Computed values

1. rhombohedral GeTe: PBE0, Reuss's bound, as under hydrostatic pressure compression modulus 30 GPa [expt.: bulk modulus = 38.7 GPa (rhombohedral, ceramic, 300 K, derived from ultrasonic sound velocities)]